| Crystal | Symmetry | System | Method | Remark | Result | measured |
|---|---|---|---|---|---|---|
| NiSe | P63/mmc | on the lattice of NiS | r2SCAN | doubtful | mean Fermi velocity 4.477 10⁵ m/s | - |
| Ca3PbTe4 | Pm-3m | - | PBEsol | doubtful | energy of mixing from CaTe and PbTe in the Fm-3m structure 14.77 meV/atom | - |
| hexagonal close-packed Zn | - | at p = 5 GPa | LDA | - | volume 13 Å³ per atom | Zn (P63/mmc) at ambient pressure: volume 15.21 Å³/atom (diffraction) |
| AsAlNSb | R3m | on the lattice of InAlNSb | r2SCAN | - | density of states within about 0.2 eV of the Fermi level 0.423 states/eV per atom; Drude plasma energy (mean over directions) 4.412 eV; Drude plasma energy (in the basal plane) 4.231 eV; Drude plasma energy (along c) 4.754 eV; resistivity times mean free path, ρλ (mean over directions) 16.18 10⁻¹⁶ Ω m²; resistivity times mean free path, ρλ (in the basal plane) 17.42 10⁻¹⁶ Ω m² | - |
| Li5Cd2 | No. 166 | - | PBEsol | - | resistivity from phonons at 300 K (in the basal plane) 17.66 μΩ cm; resistivity from phonons at 300 K (along c) 14.14 μΩ cm; electron-phonon coupling constant λ 0.571; electrons' mean free path at 300 K 6.671 nm | - |
| Ta3Ru2W | No. 123 | - | r2SCAN | - | density of states within about 0.2 eV of the Fermi level 0.606 states/eV per atom; shear modulus (Hill average) 96.69 GPa; Young's modulus (Hill average) 258.6 GPa; elastic constant C11 380.7 GPa; elastic constant C12 241.6 GPa; elastic constant C13 177.1 GPa | - |
| AuCu3-type YIn3 | No. 221 | at p = 2 GPa | PBE | - | calculated band gap 0.0 eV | YIn3 (L1_2, Pm-3m) at ambient pressure: band gap 0 eV (a metal, no gap) |
| LaOF | No. 166 | cell parameters taken from YOF | PBEsol | - | mean distance to the nearest neighbour 2.298 Å; mean distance from the La site to its 8 nearest neighbours 2.330 Å | - |
| AlB2N2P | No. 119 | - | PBE | - | hole mass (harmonic mean over directions) 0.399 m_e | - |
| bcc K | - | - | r2SCAN | - | volume 77 Å³ per atom | volume 71.77 Å³/atom (66 K, diffraction) |
| Ga2NP | No. 156 | - | PBEsol | - | elastic constant C33 254.2 GPa; elastic constant C44 51.85 GPa; Poisson's ratio (Hill average) 0.283; Vickers hardness (empirical estimate) 8.521 GPa; longitudinal speed of sound in a polycrystal 6.150 km/s; transverse speed of sound in a polycrystal 3.382 km/s | - |
| BaZn | No. 221 | - | LDA | - | density of states within about 0.2 eV of the Fermi level 0.730 states/eV per atom; mean Fermi velocity 6.336 10⁵ m/s | - |
| NbAs2 | No. 12 | - | PET-OMAD-S (machine-learned potential) | - | volume 18 Å³ per atom | volume 18.01 Å³/atom (295 K, diffraction) |
| Si | - | - | PBEsol | - | bulk modulus 94 GPa | bulk modulus 98.8 GPa (isothermal) |
| ZnAl2O4 spinel | - | - | PBEsol | - | lattice constant a 8.098 Å; density 4.586 g/cm³; mean distance to the nearest neighbour 1.923 Å; shortest distance from O to its first shell of neighbours 1.918 Å; longest distance from O to its first shell of neighbours 1.949 Å | a = 8.08 Å (spinel), density 4.58 g/cm³ (spinel) |
| α-Ti | No. 194 | - | PBEsol | without LO-TO splitting | highest zone-center phonon frequency 193 cm⁻¹ | - |